Q: What does G0W0 with spin-orbit coupling give for InZn2AgTe4 [I-4]?
A: The calculated Eg is 1.24 eV.

Task: estimate the HSE06 result for Li3Cs2Br5 [C2/m].
Answer: calculated Eg 5.70 eV

Task: estimate the r2SCAN0 result for NaSrP3O9·3H2O [P-1].
Answer: calculated Eg 8.48 eV

Task: estimate the HSE06 result for wurtzite CdTe [P63mc].
Answer: calculated Eg 1.61 eV
Experiment gives CdTe (P63mc) a band gap of 1.47 eV (film, UV-Vis absorption).

Q: What does HSE06+D3 give for C12H7O3F [P-1]?
A: The calculated Eg is 3.76 eV.

Task: estimate the HSE06 result for Ruddlesden-Popper Fe2Sr3O6 [I4/mmm].
Answer: calculated Eg 3.25 eV

Q: What does r2SCAN+rVV10 give for Cs2K5O2Br3 [I4/mmm]?
A: The calculated Eg is 1.53 eV.

Q: What does r2SCAN+rVV10 give for Mg2CdZn2Te5 [I-4m2]?
A: The calculated Eg is 1.91 eV.

Q: What does HSE06 give for Sn2TiO4 [P42/mbc]?
A: The calculated Eg is 1.91 eV.
In experiments on it, the optical gap is 1.5 eV (roughly, the onset of the photovoltage, at an unstated temperature, by surface photovoltage spectroscopy, on a powder).

Task: estimate the HSE06 with spin-orbit coupling result for Al2SbAs [I-42d].
Answer: calculated Eg 1.68 eV

Task: estimate the r2SCAN+U result for MnSb2O6 [P-31m].
Answer: calculated Eg 2.06 eV
Measurements on MnSb2O6 (P321) find a band gap of 1.78 eV (nanostructure, photoacoustic spectroscopy).

Task: estimate the GW (G0W0 from r2SCAN) result for Li2S2O7 [Pnma].
Answer: calculated Eg 10.02 eV

Q: What does HSE06 give for Be2CdSe3 [Cc]?
A: The calculated Eg is 3.32 eV.

Task: estimate the HSE06 result for HfBa2O4 [I4/mmm].
Answer: calculated Eg 4.85 eV

Task: estimate the HSE06 result for V2Si4O11 [P-1].
Answer: calculated Eg 3.22 eV

Task: estimate the HSE06 result for Sr3Y4O9 [R3].
Answer: calculated Eg 5.01 eV